First-principles data

- YGaSn (P-62m): GGA-PBEsol density of states within about 0.2 eV of the Fermi level 0.399 states/eV per atom
- Fe4Co (R-3m, #166): rSCAN (remark: doubtful) density of states within about 0.2 eV of the Fermi level 1.598 states/eV per atom
- FeAlNSb (P3m1, #156): DFT-LDA density of states within about 0.2 eV of the Fermi level 0.559 states/eV per atom, mean Fermi velocity 5.042 10⁵ m/s
- Mg4P2Se (P4/mmm, #123): LDA (VWN) density of states within about 0.2 eV of the Fermi level 0.425 states/eV per atom
- MoRe (Pm-3m, #221), pressure: 16 GPa: GGA-PBEsol density of states within about 0.2 eV of the Fermi level 0.873 states/eV per atom, mean Fermi velocity 6.700 10⁵ m/s
- Cu2PbPAs (P4mm): PBE+D3(BJ) density of states within about 0.2 eV of the Fermi level 0.342 states/eV per atom
- CuZnAs (F-43m, #216), (001) biaxial strain, ε = -2%: GGA-PBE density of states within about 0.2 eV of the Fermi level 0.121 states/eV per atom, energy relative to the unstrained cell 2.971 meV/atom, mean in-plane stress, positive in tension -1.418 GPa
- Hf3NbN4 (P4/mmm): GGA-PBE density of states within about 0.2 eV of the Fermi level 0.343 states/eV per atom
- MoReSe4 (P-6m2, #187), pressure: 6 GPa: rev-vdW-DF2 density of states within about 0.2 eV of the Fermi level 0.493 states/eV per atom
- Ag2Cu2Al (Immm, #71): DFT-LDA density of states within about 0.2 eV of the Fermi level 0.274 states/eV per atom
- ordered TiSi0.5Ge0.5 (Pmma, #51): DFT-LDA density of states within about 0.2 eV of the Fermi level 0.569 states/eV per atom
- Ni (Fm-3m), -0.8% uniaxial strain along [001]: RPBE density of states within about 0.2 eV of the Fermi level 1.663 states/eV per atom, mean Fermi velocity 2.808 10⁵ m/s, spin polarisation near the Fermi level -80.25 %, largest spin moment on one atom 0.646 μB; vs lab value: unstrained Ni (Fm-3m): ordered moment = 0.62 μB (for Ni, neutron scattering)